compound, space group, case, measured, theory, remark, calculated bandgap energy [eV]
Cs2TaCl6, "I4/mmm, tetragonal", -, -, DFT (LDA), -, 0.00
VNbO4, "I41md, tetragonal", -, -, hybrid DFT (HSE06), -, 2.32
ZrTi2C3 (10-10), "P-3m1, trigonal", 11.0 Å thick film, -, DFT (PBE), -, 0.00
MoCrC2, P-3m1, "(10-10) surface, 9.7 Å film", -, revPBE, doubtful, 0.00
Sc2S2Se, "I-4m2, tetragonal", -, -, PBE0, -, 1.97
Ga8Se7S, Cm, "sheet, 1 layer", -, HSE06@PBE, -, 2.85
LaIrP (110), "I41md, tetragonal", 7.3 Å thick film, "bulk LaIrP (I41md): band gap = 0 eV (a metal, no gap)", optB88-vdW, -, 0.00
4H-SnS2, -, "2D sheet, 2-layer stack", "bulk SnS2 (4-layer polytype, P63mc): band gap = 2.22 eV (optical absorption)", r²SCAN+D3(BJ), -, 1.77
SnMgSe2, "R-3m, rhombohedral", -, -, DFT (PBEsol), -, 0.39
ordered AlP0.5Sb0.125As0.375, "R3m, rhombohedral", -, -, DFT (PBE), -, 0.85
ordered W0.4Mo0.6 (100), "C2/m, monoclinic", 3.5 Å thick film, -, DFT (PBEsol), -, 0.00
CrCl3, -, 2D sheet, -, hybrid DFT (HSE06), -, 4.10
tetradymite-type Sb2SeTe2, R-3m, "sheet, 1 layer", "bulk Sb2SeTe2 (R-3m): band gap = 0.34 eV (296 K, optical transmission)", PBEsol+D3, -, 0.70
TlAs, "F-43m, cubic", -, -, DFT (PBEsol), -, 0.00
CaMgSi (001), "Pnma, orthorhombic", 16.5 Å thick film, bulk CaMgSi (Pnma): band gap = 0.26 eV (photoemission), DFT (LDA), doubtful: the gap is so narrow that the bands may be crossed or inverted, 0.07
ordered GaP0.25As0.75, "Cm, monoclinic", -, "GaP0.25As0.75 (alloy, F-43m): band gap = 1.72 eV (film, photoluminescence)", DFT (PBEsol), -, 0.66